First-principles data

Within DFT-PBEsol, AlAs$_3$Ga$_2$ [Pm, No. 6] is found to have a m$_e$* of 0.05 m_e.
LiRuZn$_2$ [Fm-3m, No. 225] was studied in DFT-r2SCAN, where its unit-cell parameter a equals 5.953 Å.
an AsGaIn$_4$P$_4$(010) slab [Cm, No. 8] (thickness t = 6.2 Å) was studied in HSE06@PBE, where its calculated direct gap E$_g$,dir equals 1.284 eV.
A neutral carbon interstitial defect (C$_\text{i}$) in CoNi$_2$Si$_6$ [Immm, No. 71] (36 atoms per supercell) was studied in DFT-PBEsol, where its density of states N(E) averaged over approximately E$_F$ ± 0.4 eV equals 0.207 states/eV per atom.
In the lab, AlRu (Pm-3m) shows a volume of 13.39 Å³/atom (diffraction). B2 AlRu [Pm-3m, No. 221] was studied in WC, where its mean atomic volume equals 13.3 A^3/atom.
Within PBE+D3(BJ), a nanosheet of MgO$_6$Sn$_5$ [Pmm2, No. 25] (1-layer-thick film) (remark: doubtful) is found to have an electron affinity (EA) of 2.25 eV.
NiBNBi [P4/nmm] was studied in PBE+D3(BJ), where its mean atomic volume equals 13.0 A^3/atom.
CoIr$_3$ [Pm-3m, No. 221] was studied in DFT (LDA) (remark: doubtful: it includes the strain energy of another functional's geometry), where its mixing energy relative to Ir and Co in the Fm-3m structure equals 38.10 meV atom⁻¹.
Within LAK, Cd$_3$Te$_4$Zn [P-43m, No. 215] is found to have a calculated energy band gap of 1.57 eV.
Germanium at the silicon position (Ge$_\text{Si}$) (site 1 of 3) in HfSi$_8$Ti$_3$ [C222, No. 21] (substitution level 1/16) was studied in DFT-PBEsol, where its density of states N(E) averaged over approximately E$_F$ ± 0.4 eV equals 0.342 states/eV per atom.
Silicon at the boron position (Si$_\text{B}$) in BBe$_2$F$_2$KO$_3$ [R32, No. 155] (substitution level 1/4) was studied in DFT-PBEsol, where its total spin magnetic moment of the cell equals 1 Bohr magnetons and its maximum spin magnetic moment on a single atom equals 0.256 Bohr magnetons.
A sheet of GeS2 [P42/nmc] (2 layers) was studied in HSE06@PBE, where its valence band maximum below the vacuum level equals 6.33 eV.
Within PBE+D3, In2GaAs3 [Imm2] is found to have a calculated energy band gap of 0.00 eV.
Within HSE06@PBE, an AsIn$_4$P$_3$(010) slab [Cm, No. 8] (thickness t = 6.3 Å) is found to have a calculated direct gap E$_g$,dir of 1.894 eV.
a CdGeN$_2$(11-20) slab [P3m1, No. 156] (thickness t = 8.2 Å) was studied in WC, where its valence band maximum below the vacuum level equals 4.97 eV.
The (110) surface of Heusler Ru2TiSn [Fm-3m] (8.8 Å film) was studied in r2SCAN+rVV10 (remark: doubtful: it includes the strain energy of another functional's geometry), where its surface energy equals 2.52 J/m2.
a BiNa(101) slab [P4/mmm, No. 123] (thickness t = 11.3 Å) was studied in LDA+SOC, where its work function equals 3.78 eV.
Arsenic at the selenium position (As$_\text{Se}$) in CdI2-type PtSe$_2$ (substitution level 1/18) was studied in PBE+D3(BJ) (remark: doubtful), where its density of states N(E) averaged over approximately E$_F$ ± 0.4 eV equals 0.251 states/eV per atom.
NaLiNb2O6 [R3] was studied in DFT-PBEsol, where its E$_{mix}$ (ref. LiNbO$_3$ and NaNbO$_3$, both R-3) equals 9.122 meV atom⁻¹.
Within DFT-HSE06, a Li$_2$N$_2$Sn(11-20) slab [P-3m1, No. 164] (thickness t = 4.9 Å) is found to have a calculated energy band gap of 1.49 eV.
Within DFT-PBE, the (110) surface of NiIn4 [Ccce] (11.1 Å film) is found to have an average nearest-neighbor distance of 2.592 Å, a slab thickness d between the centres of the outermost atoms of 9.168 Å and a minimum interatomic distance of 2.565 Å.
Within DFT-r2SCAN, a neutral cobalt monovacancy (V$_\text{Co}$) in fluorite-type CoSi$_2$ [Fm-3m, No. 225] (24-atom simulation cell, Co-rich chemical potentials) is found to have a defect formation enthalpy ΔH$_f$ of 2.52 eV.
Cd$_2$Hg$_3$S$_3$Te$_3$Zn [Cm, No. 8] was studied in r2SCANh (remark: doubtful: the k-mesh, or the interpolation on it, may be too coarse), where its calculated energy band gap equals 0.29 eV.
Within DFT-PBEsol, a zinc-blende InP(110) slab (thickness t = 6.2 Å) is found to have an average nearest-neighbor distance of 2.529 Å, a slab thickness d between the centres of the outermost atoms of 4.611 Å and a minimum interatomic distance of 2.511 Å.
Within DFT-PBEsol, the (010) surface of Sc4AlGaN6 [C2/m] (13.8 Å film) is found to have an electron affinity (EA) of 2.79 eV.
Within DFT-r2SCAN, Hf$_2$N$_3$V [P-3m1, No. 164] is found to have a unit-cell parameter a of 3.146 Å and a lattice parameter c of 14.92 Å.
Within DFT-PBEsol, Ti2NbCN2 [Immm] is found to have a unit-cell parameter a of 3.029 Å, a b of 4.295 Å, a lattice parameter c of 9.138 Å, a mass density of 6.388 g cm⁻³, an average nearest-neighbor distance of 2.131 Å and a minimum interatomic distance of 2.127 Å.
a L12-ordered Fe$_3$Pt(111) slab (thickness t = 6.5 Å) was studied in PET-OMat-S (machine-learned potential), where its surface energy equals 1.96 J/m2.
Within DFT-PBEsol, AlGaN$_2$ [Cm, No. 8] is found to have an E$_{mix}$ (ref. GaN and AlN, both P63mc) of 1.836 meV atom⁻¹.
The (11-20) surface of InGa2As2Sb [P3m1] (8.4 Å film) was studied in DFT (LDA) (remark: doubtful: it includes the strain energy of another functional's geometry), where its surface energy equals 0.63 J/m2.
The neutral oxygen self-interstitial (O$_\text{i}$) in Ge$_2$HfO$_8$Zr [I-4, No. 82] (24 atoms per supercell) was studied in DFT-PBE, where its maximum atomic displacement in the host lattice equals 0.607 Å.
Within DFT-PBE, an Al$_2$NiTa(100) slab [I-4m2, No. 119] (thickness t = 7.6 Å) is found to have a surface energy of 1.87 J/m2.